{"compound": "C8H6S2", "space_group": "P2_1/c", "system": "[001]–[010] shear strain: +3.6%", "method": "rVV10", "remark": "without LO-TO splitting", "highest-frequency Γ mode without LO–TO splitting [cm⁻¹]": 3166}
{"compound": "InYSr2Te4", "space_group": "P2/m", "method": "B1WC", "theoretical bandgap [eV]": 0.6}
{"compound": "zirconium triselenide", "space_group": "P2_1/m", "method": "GFN1-xTB (tight binding)", "remark": "doubtful: it relaxed to a cell whose proportions differ from the given one's by over 8%", "V/N [Å^3/atom]": 22, "observed": "volume 23.74 Å³/atom (diffraction)"}
{"compound": "Sr2S3", "space_group": "P-1", "method": "HSE06", "V/N [Å^3/atom]": 26}
{"compound": "copper(II) metavanadate", "space_group": "P-1", "system": "ε_[001] = +1%, uniaxial", "method": "PBEsol", "remark": "doubtful", "electron effective mass [m₀]": 3.05}
{"compound": "HfGeO4", "space_group": "Cmmm", "system": "-2.4% biaxial strain in the (100) plane", "method": "r2SCANh", "theoretical bandgap [eV]": 3.3}
{"compound": "ZrInN2", "space_group": "P4/mmm", "method": "PBEsol", "bulk modulus [GPa]": 200}
{"compound": "Ca3Cu2O4Cl2", "space_group": "I4/mmm", "system": "+2% biaxial strain in the (100) plane", "method": "WC", "theoretical bandgap [eV]": 0.0, "observed": "unstrained Ca3Cu2O4Cl2 (I4/mmm): band gap 1.4 eV (single crystal, 77 K, scanning tunnelling spectroscopy)"}
{"compound": "Pb5S4Se", "space_group": "I4/m", "method": "PBEsol", "a-axis length [angstrom]": 9.397, "unit-cell parameter c [angstrom]": 5.943, "volumetric mass density [g/cm³]": 7.869, "average nearest-neighbor distance ⟨d_NN⟩ [angstrom]": 2.942}
{"compound": "GaIr3Ge2", "space_group": "P6/mmm", "method": "MS-B86bl", "mean density of states in a window of roughly ±0.2 eV centred on E_F [states/eV per atom]": 0.456}
{"compound": "La5As4Bi", "space_group": "I4/mmm", "method": "AM05", "remark": "doubtful: it includes the strain energy of another functional's geometry", "heat of formation [eV per atom]": -1.4}
{"compound": "AuRhSe2", "space_group": "P63/mmc", "method": "SevenNet-0 (machine-learned potential)", "heat of formation [eV per atom]": -0.3}
{"compound": "Ba3Sc2HfO9", "space_group": "P-3m1", "system": "-0.5% biaxial strain in the (0001) plane", "method": "r2SCAN", "lattice strain perpendicular to the (0001) planes [%]": 0.419}
{"compound": "Cr2TiS6", "space_group": "C2/m", "system": "ε_[010] = +0.75%, uniaxial", "method": "rVV10", "a-axis length [angstrom]": 12.40, "b [angstrom]": 3.423, "unit-cell parameter c [angstrom]": 8.058, "volumetric mass density [g/cm³]": 3.471, "average nearest-neighbor distance ⟨d_NN⟩ [angstrom]": 2.373, "shortest center-to-vertex distance in the S coordination polyhedron [angstrom]": 2.359}
{"compound": "hexagonal palladium monotelluride", "method": "MS2", "V/N [Å^3/atom]": 21, "observed": "volume 21.17 Å³/atom (diffraction)"}
{"compound": "Sn4Pt", "space_group": "Ccce", "system": "[010]–[001] shear strain: +1.5%", "method": "r2SCAN", "average nearest-neighbor distance ⟨d_NN⟩ [angstrom]": 2.801, "shortest center-to-vertex distance in the Pt coordination polyhedron [angstrom]": 2.800, "longest Pt bond length in the first coordination shell [angstrom]": 2.821}
{"compound": "IrPtNi2Al4", "space_group": "I4mm", "system": "+3% uniaxial strain along [110], other dimensions held", "method": "TM", "theoretical bandgap [eV]": 0.0}
{"compound": "Al6PtCoRu4", "space_group": "P4/mmm", "system": "under biaxial strain of +1% in the (001) plane, other dimensions fixed", "method": "r2SCAN", "remark": "doubtful", "energy difference ΔE with respect to the unstrained lattice [meV/atom]": 3.745}
{"compound": "CaBaN4", "space_group": "C2", "system": "[001]–[010] shear strain: +3%", "method": "HSE06", "mean density of states in a window of roughly ±0.2 eV centred on E_F [states/eV per atom]": 0.323}
{"compound": "Zn2Hg3Te5", "space_group": "Cm", "method": "PBEsol", "V/N [Å^3/atom]": 32}
{"compound": "Al7Ag5", "space_group": "Amm2", "method": "r2SCAN", "mean density of states in a window of roughly ±0.4 eV centred on E_F [states/eV per atom]": 0.278}
{"compound": "NiFe7", "space_group": "Pmmm", "method": "r2SCAN", "bulk modulus [GPa]": 181}
{"compound": "Al2Mg6Sr", "space_group": "P4/mmm", "system": "under biaxial strain of +1.5% in the (001) plane, other dimensions fixed", "method": "HSE06", "remark": "doubtful", "mean density of states in a window of roughly ±0.2 eV centred on E_F [states/eV per atom]": 0.311}
{"compound": "AgYS2", "space_group": "C2/m", "method": "PBEsol", "remark": "without LO-TO splitting", "highest-frequency Γ mode without LO–TO splitting [cm⁻¹]": 316}
{"compound": "GaNi5P", "space_group": "P4/mmm", "method": "r2SCAN+rVV10", "V/N [Å^3/atom]": 11}
{"compound": "InScY2N4", "space_group": "Fmmm", "method": "GW (G0W0 from HSE06)", "theoretical bandgap [eV]": 1.9}
{"compound": "Rb2GeClBr3", "space_group": "Immm", "method": "r2SCAN", "heat of formation [eV per atom]": -1.6}
{"compound": "SnBa", "space_group": "P6_3/mmc", "system": "lattice parameters set to BaBi values", "method": "r2SCAN", "average nearest-neighbor distance ⟨d_NN⟩ [angstrom]": 3.505, "mean distance d_avg of the 8 nearest atoms from the Sn site [angstrom]": 3.565}
{"compound": "AgBiSe2", "space_group": "P-42_1m", "method": "r2SCAN", "elastic tensor component C33 [GPa]": 35.67, "elastic tensor component C44 [GPa]": 20.13, "ν_VRH": 0.320, "polycrystalline longitudinal sound velocity [km/s]": 2.967, "S-wave velocity of the polycrystalline material [km/s]": 1.527, "Debye temperature from elastic constants [K]": 169.7, "observed": "AgBiSe2 (alloy, Fm-3m): longitudinal speed of sound 2.889 km/s (ultrasonic measurement), transverse speed of sound 1.459 km/s (ultrasonic measurement)"}
{"compound": "Ag3Cd2SbO6", "space_group": "C2/m", "method": "HSE06", "V/N [Å^3/atom]": 15}
{"compound": "Al6P2AsSb3", "space_group": "P3m1", "method": "PBEsol", "Hill shear modulus [GPa]": 32.94, "isotropic Young's modulus in the Voigt–Reuss–Hill (VRH) scheme [GPa]": 84.38, "elastic tensor component C11 [GPa]": 111.7, "elastic tensor component C12 [GPa]": 43.07, "elastic tensor component C13 [GPa]": 33.45}
{"compound": "Cu2SiSe3", "space_group": "Cm", "system": "Cm order", "method": "PET-OMat-S (machine-learned potential)", "S-wave velocity of the polycrystalline material [km/s]": 1.754, "Debye temperature from elastic constants [K]": 211.6}